DFT results

MoS₄Ta (space group R3m); optB88-vdW; electronic density of states near the Fermi level (within about 0.2 eV) 0.403 states/eV per atom
N₈Nb₇Ta (space group Fmm2), -3% uniaxial deformation along [001]; PBEsol; a 5.929 Å; cell parameter along the b axis 11.47 Å; cell length c 9.854 Å; density 9.348 g/cm³; mean nearest-neighbour distance 2.188 Å; shortest center-to-vertex distance in the Nb coordination polyhedron 2.186 Å
Os₂Si₂Th (space group I4/mmm); optB88-vdW; electronic density of states near the Fermi level (within about 0.2 eV) 0.521 states/eV per atom
TiSn2SSe5 (space group P3m1), +3% uniaxial strain along [11-20], other dimensions held; r2SCAN+D3(BJ); strain energy 7.398 meV/atom; longitudinal stress in uniaxial tension (+) or compression (−) 3.253 GPa
NiRh₂Ru (space group P3m1); PBEsol; density 11.85 g/cm³; mean nearest-neighbour distance 2.548 Å; a 2.664 Å; cell length c 8.336 Å; mean bond length between the Rh site and its 12 nearest neighbours 2.649 Å
Ba3ZnP2Se (space group P4/mmm); PBE; calculated band-gap energy 0.37 eV
ZnS (zinc sulfide) (space group P6₃mc), initialized in form 1 of P63mc; MACE-MPA-0+D3(BJ) (machine-learned potential); V/N 19.5 Å^3/atom; vs expt.: ZnS (4-layer polytype, P63mc): volume 19.81 Å³/atom (diffraction)
Hf₅N₈Zr₃ (space group Cm), -2% uniaxial deformation along [010]; PBEsol; V/N 11.4 Å^3/atom
Mn3Si (space group Pm-3m), on the lattice of Ni3Si; PBEsol; electronic density of states near the Fermi level (within about 0.2 eV) 0.998 states/eV per atom; spin polarisation near the Fermi level 54.05 %; G_H 91.86 GPa; polycrystalline Young's modulus (Hill) 250.9 GPa; elastic stiffness c11 348.3 GPa; elastic stiffness c12 292.3 GPa
FeGe₄Mn (space group I422), under biaxial strain of +2% in the (100) plane, other dimensions fixed; PBE; electronic density of states near the Fermi level (within about 0.2 eV) 0.532 states/eV per atom; spin polarisation near the Fermi level -27.24 %; maximum atom-resolved spin moment 1.910 μB
rutile (titanium dioxide), -0.75% isotropic strain within the (001) plane; GFN1-xTB (tight binding); lowest ω_opt(Γ) (< 0 if imaginary) -177.8 cm⁻¹
VPO₅ (vanadyl phosphate) (space group C2/c); LAK; V/N 11.2 Å^3/atom; vs expt.: VPO5 (Pnma): volume 11.87 Å³/atom (diffraction)